Calculated properties

1. In3P2As(11-20) (space group P3m1), film 4.2 angstroms in thickness: DFT (r2SCAN) calculated E_gap 2.0 eV
2. Mg3H2Cl4, slab model of the (100) surface, approximately 7 Å thick, indexed in the ordered unit cell, with F on the outermost Cl sites: PBE+D3(BJ) calculated E_gap 4.7 eV
3. Mg2Hg2S3Se(11-20) (space group R3m), film 10.5 angstroms in thickness: DFT (r2SCAN) calculated E_gap 1.7 eV
4. B6P (space group R-3m): DFT-LDA calculated E_gap 2.4 eV; vs experimental value: band gap = 3.3 eV (300 K, indirect)
5. Ti3ZrO8 (space group P-42m): PBEsol+U calculated E_gap 2.8 eV
6. Al2InGa3Sb6(010) (space group Cm), film 6.6 angstroms in thickness: HSE03 calculated E_gap 0.4 eV
7. rutile MgF2(110), film 13.1 angstroms in thickness: DFT (r2SCAN) calculated E_gap 6.8 eV; vs experimental value: bulk MgF2 (P42/mnm): band gap = 12.4 eV (reflectance)
8. Al5InN6 (space group P31m): DFT (PBE) calculated E_gap 3.1 eV
9. In2Si2O7 (space group C2/m), (110) surface, 10.4 Å film: HSE06@PBE calculated E_gap 4.1 eV
10. InAlPSb (space group R3m), (11-20) surface, 10.7 Å film: HSE06@PBE calculated E_gap 1.4 eV
11. ZrGeO4, (001) film, about 10 Å thick, with Se for the outermost O: AM05 calculated E_gap 0.3 eV
12. Ru2GaBi(001) (space group P21), film 5.1 angstroms in thickness: DFT (PBEsol) calculated E_gap 0.0 eV
13. In5P3As2(11-20) (space group R3m), film 4.3 angstroms in thickness: DFT (PBE) calculated E_gap 1.7 eV; vs experimental value: In5P3As2 (alloy, F-43m): band gap = 0.93 eV (film, 4 K, photoluminescence)
14. MgGePAs (space group R3m), (11-20) surface, 4.0 Å film: DFT (PBEsol) calculated E_gap 1.3 eV
15. argutite (GeO2), (100) surface plane, film 8.9 angstroms in thickness: HSE06@PBE calculated E_gap 3.9 eV; vs experimental value: bulk GeO2 (rutile, P42/mnm): band gap = 4.68 eV
16. diamond cubic Si: PW91 calculated E_gap 0.6 eV; vs experimental value: band gap = 1.12 eV (cubic, 298 K)
17. ZrPtS2Se2 (space group Pm): HSE06@PBE calculated E_gap 1.0 eV
18. AgGaBr4 (space group C2/m): HSE06@PBE calculated E_gap 2.2 eV
19. Ga2CO (space group P3m1): DFT (r2SCAN) calculated E_gap 0.0 eV
20. ZrSiC2 (space group P63mc): HSE06@PBE calculated E_gap 1.6 eV
21. CdZnSSe(11-20) (space group P3m1), film 4.0 angstroms in thickness: HSE06@PBE calculated E_gap 3.5 eV; vs experimental value: Cd0.5Zn0.5S0.5Se0.5 (wurtzite, P63mc): band gap = 2.43 eV (film, 300 K, optical transmission)
22. Ni8Ge5Si3 (space group Pm): DFT (PBE) calculated E_gap 0.0 eV
23. SrH2 (space group Fm-3m): PBE+D3(BJ) calculated E_gap 0.8 eV
24. antifluorite K2Se (space group Fm-3m): GW (G0W0 from PBE) calculated E_gap 3.6 eV